DFT results

compound, symmetry, system, method, remark, calculated lowest direct band-gap energy E_dir [eV], lab value
RbLaHfZrO6, Cm, +4.5% shear strain between [010] and [001], PBE, -, 3.406, -
O2SnZn, "P4mm, No. 99", -, LDA, -, 1.645, -
Bi2Sb2Se3STe2, Pm, +0.75% shear strain between [100] and [010], HSE06@PBE, -, 0.930, -
WMoO6, Pmm2, -4.5% biaxial strain in the (001) plane, HSE06@PBE, -, 2.632, -
10H-zinc sulfide, -, +1.2% uniaxial strain along [0001], PBE, -, 1.968, "unstrained ZnS (β, F-43m): band gap = 3.6 eV (0 K)"
cubic perovskite strontium titanate, -, -, PBE0, -, 4.409, smallest direct gap = 3.74 eV (photoelectrolysis quantum efficiency)
AgO6SbTi2, "R3, No. 146", -, HSE06, -, 3.893, -
CaMgOS, "R3m, No. 160", at 2.5 GPa, HSE06@PBE, -, 3.359, -
alpha-germanium telluride, "R3m, No. 160", +1.5% biaxial strain in the (0001) plane, LDA, -, 0.443, -
Pb4Sn3Te7, "C2/m, No. 12", -, HSE06@PBE, -, 0.652, -
ordered Hf0.5Ti0.5O2, "P-4m2, No. 115", at 20 GPa, HSE06, -, 4.033, -
TiGeO4, P-421m, -, PBE0, -, 3.951, -
Ba2BiTaO6, R-3, -, LDA, -, 2.498, "Ba2BiTaO6 (R-3): band gap = 3.2 eV (film, 40 nm, optical absorption)"
ordered Ga0.5Al0.5N, "P3m1, No. 156", -, PBEsol, -, 2.632, -
ordered Sn0.5Ge0.5O2, "Pmn21, No. 31", -, HSE06@PBE, -, 2.790, -
SiO2 (silica), "P6322, No. 182", at 8 GPa, PBEsol+D3(BJ), -, 5.930, "SiO2 (P42/mnm) at ambient pressure: optical gap = 8.75 eV (single crystal, 290 K, optical absorption threshold)"
PtTe2 (platinum ditelluride), -, "freestanding sheet, +2.25% uniaxial strain along a shortest lattice vector, other dimensions held", PBE0@PBE, -, 1.762, -
InS2Se2Ta, -, freestanding sheet, HSE03, -, 0.832, -
half-Heusler TaFeSb, F-43m, -, WC, -, 1.454, -
S5SeW3, -, "freestanding sheet, +2.25% uniaxial strain along a shortest lattice vector, other dimensions held", HSE06@PBE, -, 2.175, -
MgO7Zn6, "Cm, No. 8", "+1.5% biaxial strain in the (001) plane, other dimensions held", PBE, -, 0.873, -
scheelite-type silver pertechnetate, -, -, PBE, -, 1.884, -
B1 lithium chloride, -, -1% biaxial strain in the (001) plane, GW (G0W0@LDA), -, 9.240, "unstrained LiCl (NaCl structure, Fm-3m): band gap = 9.4 eV"
Mg3S5SeZn3, "P3m1, No. 156", -0.75% uniaxial strain along [11-20], PBE, -, 1.708, -
ordered W0.25Mo0.75O3, "Pm, No. 6", -1.5% biaxial strain in the (001) plane, rev-vdW-DF2, -, 2.002, -
InSeTeTl, "Ima2, No. 46", -2% biaxial strain in the (010) plane, rSCAN, -, 0.616, -
PbSnO3 (lead metastannate), "P4mm, No. 99", -, r²SCAN, -, 2.975, "PbSnO3 (Fd-3m): band gap = 2.8 eV (powder, UV-vis diffuse reflectance)"
ordered In0.125Al0.875N, "P3m1, No. 156", on the lattice of GaAl7N8, MS2, -, 1.589, -
kyanite (Al2O5Si), -, -, PBE+D3, -, 5.447, "band gap = 9.4 eV (kyanite, 300 K, normal-incidence specular reflectance)"
SSe2SnTeTi, -, "freestanding sheet, +1% biaxial strain in its plane", HSE06, "doubtful: the step to a band edge, which was taken from another method's bands, may not hold here", 0.513, -
TiO2 (titanium dioxide), "Fm-3m, No. 225", on the lattice of HfO2, HSE06, -, 2.934, "unstrained TiO2 (anatase, I41/amd): smallest direct gap = 3.5 eV"
NaO2STa, "P4/mmm, No. 123", "+2% biaxial strain in the (110) plane, other dimensions held", HSE06@PBE, -, 2.519, -